* La2TiScO6 (P4/mmm, tetragonal): DFT-PBEsol DOS near EF (about ±0.2 eV) 0.475 states/eV per atom
* SiO2 (Pccn): DFT-PBEsol average volume per atom 13.8 Å³/atom; vs measured: SiO2 (P3221): volume = 12.54 Å³/atom (diffraction)
* Cd5S2Se2Te (I-4m2, tetragonal): PET-OMat-S (machine-learned potential) elastic stiffness c44 21.85 GPa, Poisson's ratio (Hill) 0.344, isotropic aggregate VP 3.591 km s⁻¹, transverse wave speed cT in a polycrystalline solid 1.751 km s⁻¹, θD from elastic constants 189.5 K
* Be5Zn (P6/mmm, hexagonal), constrained to the Be5Sc lattice: PET-OMAD-S (machine-learned potential) GH 58.07 GPa, Young's modulus (Voigt–Reuss–Hill average) 136.2 GPa, elastic stiffness c11 118.0 GPa, elastic stiffness c12 53.33 GPa, elastic stiffness c13 13.41 GPa, elastic stiffness c33 239.1 GPa
* wurtzite MgO (P63mc, hexagonal), (11-20) plane strained biaxially by +1%: rigid-ion Morse (force field) strain energy per atom 0.835 meV atom⁻¹, mean in-plane normal stress in the tension-positive convention 1.154 GPa
* GeSi2N4 (P21/m, monoclinic): DFT-PBEsol GH 102.6 GPa, Young's modulus (Voigt–Reuss–Hill average) 266.9 GPa, Poisson's ratio (Hill) 0.301, estimated Vickers hardness (empirical correlation) 15.49 GPa, isotropic aggregate VP 9.539 km s⁻¹
* Nb3AsP2 (C2, monoclinic): PET-OMAD-S (machine-learned potential) (remark: without LO-TO splitting) highest Γ-point phonon frequency 379 cm⁻¹
* In2GaAs3 (Imm2, orthorhombic): DFT-PBE average volume per atom 27.8 Å³/atom
* InGaAl2O6 (Cm, monoclinic), (001) plane strained biaxially by +0.5%: DFT-PBE CBM effective mass 0.28 mₑ
* SnGeBi4Te8 (C2/m, monoclinic): HSE06@PBE theoretical minimum vertical band gap 0.689 eV
* ScGa3O6 (Cm, monoclinic): DFT (LDA) formation energy from the elements -2.61 eV per atom
* Ga3NAs2 (P3m1, trigonal): DFT-PBEsol GH 38.98 GPa, Young's modulus (Voigt–Reuss–Hill average) 101.1 GPa, elastic stiffness c11 128.9 GPa, elastic stiffness c12 62.34 GPa, elastic stiffness c13 46.83 GPa, elastic stiffness c33 180.8 GPa
* Nb2W2S7Se (Pm, monoclinic), -1.2% strain applied along the [100] axis: GFN1-xTB (tight binding) (remark: doubtful: this method may have relaxed the cell to another structure than the given one) DOS near EF (about ±0.4 eV) 0.528 states/eV per atom, strain energy per atom 0.883 meV atom⁻¹, stress along the uniaxial loading direction (positive for tension) -1.687 GPa
* cubic Rb2SiF6 (Fm-3m), +0.5% uniaxial strain along [001]: DFT-HSE06 theoretical energy gap 9.12 eV
* InS (P-6m2, hexagonal), constrained to the InSe lattice: DFT (LDA) (remark: without LO-TO splitting) highest Γ-point phonon frequency 267 cm⁻¹; vs measured: unstrained InS (Pnnm): highest zone-centre phonon = 317.6 cm⁻¹ (single crystal, 300 K, Raman scattering)
* ilmenite CdSnO3 (R-3): PBEsol+D3 CBM effective mass 0.15 mₑ
* NbMo3S8 (P-6m2), +3% biaxial strain in the (0001) plane, other dimensions held: DFT (LDA) theoretical energy gap 0.00 eV
* SnSi3 (P-4m2), +2.4% shear strain between [001] and [100]: GW (G0W0@PBE) theoretical minimum vertical band gap 0.900 eV
* SrPbSn2O6 (Amm2), +3% uniaxial strain along [010]: MACE-MPA-0 (machine-learned potential) strain energy per atom 6.142 meV atom⁻¹, stress along the uniaxial loading direction (positive for tension) 4.533 GPa
* CoTe (P63/mmc, hexagonal), (0001) plane strained biaxially by +1.5%: DFT-PBE average volume per atom 17.9 Å³/atom
* RuIn3 (P42/mnm, tetragonal), +1.5% strain applied along the [110] axis: DFT-PBE average volume per atom 23.3 Å³/atom
* Au2In6Sn (P-3m1, trigonal): DFT-PBEsol average volume per atom 25.3 Å³/atom
* SnWO5 (I4mm, tetragonal): DFT (LDA) (remark: doubtful) mean NN distance 1.851 Å, lattice parameter a 5.269 Å, c-axis lattice parameter 9.255 Å
* Cu3N (Pm-3m, cubic), -3.6% strain applied along the [001] axis: PET-MAD-S 1.6 (machine-learned potential) (remark: without LO-TO splitting) highest Γ-point phonon frequency 834 cm⁻¹; vs measured: Cu3N (cubic anti-ReO3, Pm-3m): highest zone-centre phonon = 629.1 cm⁻¹ (film, FTIR reflectivity and transmissivity)
* Li2Cd2NP (R3m, rhombohedral), [0001]–[11-20] shear strain: +4.5%: DFT-PBEsol mean NN distance 2.305 Å, shortest Cd–X distance (X in the first shell) 2.302 Å, maximum first-shell Cd–neighbour separation r_max 2.844 Å
* BiGa3Al2N6 (P3m1), on the lattice of InGa3Al2N6: DFT-PBE mean NN distance 1.947 Å, mean distance between the bismuth site and the 4 closest atoms 2.310 Å
* WVS4 (P-6m2, hexagonal): PBE+D3(BJ) formation energy from the elements -0.98 eV per atom
* InBr (Cmcm, orthorhombic), constrained to the InI lattice: MACE-MPA-0 (machine-learned potential) (remark: without LO-TO splitting) highest Γ-point phonon frequency 90 cm⁻¹
* SrSe (Fm-3m, cubic), constrained to the SrTe lattice: DFT-r2SCAN mean NN distance 3.356 Å, mean distance between the selenium site and the 6 closest atoms 3.356 Å
* CuSnO2 (P4mm, tetragonal): DFT-r2SCAN average vF 4.464 10⁵ m/s
* LiAg2 (Fd-3m, cubic), (001) plane strained biaxially by +2%: DFT-PBE density 6.124 g/cm^3, mean NN distance 2.898 Å, shortest Li–X distance (X in the first shell) 3.185 Å, maximum first-shell Li–neighbour separation r_max 3.399 Å, (001) out-of-plane strain -2.404 %
* Ru2GeSi (P21/m, monoclinic): DFT-r2SCAN (remark: doubtful: it includes the strain energy of another functional's geometry) formation energy from the elements -0.39 eV per atom